HSE06 hybrid DFT gives YScAlN₃ (#8) a volume of 11.7 A^3/atom.
r2SCAN+rVV10 predicts that YCoSi (P4/nmm) has a volume of 17.3 A^3/atom.
DFT-LDA predicts that Y₃MnAl₃Si₂ (#189) (remark: not the ground state) has a volume of 18.2 A^3/atom.
HSE06 hybrid DFT gives Al₅InAs₆ (#157) a volume of 23.7 A^3/atom.
DFT (PBEsol) predicts that MgRh₃In₂ (#123) has a volume of 15.7 A^3/atom.
r2SCAN+rVV10 predicts that RuAg₂S₂F₄ (#12) has a volume of 14.7 A^3/atom.
DFT (PBEsol) gives RuRhCoAl3 (P3m1) a volume of 12.5 A^3/atom.
r2SCAN meta-GGA gives Ti₃Nb₃Ta₂C₆ (#6) a volume of 12.1 A^3/atom.
r2SCAN meta-GGA predicts that Bi₄YIn₃O₁₂ (#1) has a volume of 14.5 A^3/atom.
DFT (PBEsol) predicts that CaAl₂B₂O₇ (#167) has a volume of 13.1 A^3/atom.
DFT (PBEsol) predicts that DyNi₂Si₂ (#139) has a volume of 14.5 A^3/atom.
r2SCAN meta-GGA gives TaNb₇ (#139) a volume of 18.0 A^3/atom.
SOGGA gives Mg₂TeS (#65) a volume of 28.5 A^3/atom.
r2SCAN meta-GGA gives LaY₂Fe₄Ni₅ (#5) a volume of 15.4 A^3/atom.
PET-OMat-S (machine-learned potential) predicts that gallium antimonide (#36) has a volume of 30.0 A^3/atom.
HSE06 hybrid DFT predicts that TlBr (P63/mmc) has a volume of 38.4 A^3/atom. Experiment gives TlBr (Pm-3m) a volume of 31.52 Å³/atom (diffraction).
PET-OMat-S (machine-learned potential) gives K₂TiBr₄I₂ (#12) a volume of 37.6 A^3/atom.
DFT (PBEsol) gives HfCoNiGa (#216) a volume of 13.3 A^3/atom.
DFT (PBEsol) predicts that SrCa2Zn3 (P4/mmm) has a volume of 25.0 A^3/atom.
DFT (PBEsol) gives AgHg₂InS₄ (#121) a volume of 24.7 A^3/atom.
r2SCAN+rVV10 gives Mg₄AgCu (#97) a volume of 19.0 A^3/atom.
PET-OMat-S (machine-learned potential) predicts that Fe₂Co₄Ni₃Pd (#1) has a volume of 11.5 A^3/atom.
DFT (PBEsol) predicts that Ba₂LaRuO₆ (#225) (remark: not the ground state) has a volume of 15.4 A^3/atom. As measured, Ba2LaRuO6 (P-1) has a volume of 15.59 Å³/atom (diffraction).
HSE06 hybrid DFT gives ReWCr₁₀ (#2) a volume of 11.9 A^3/atom.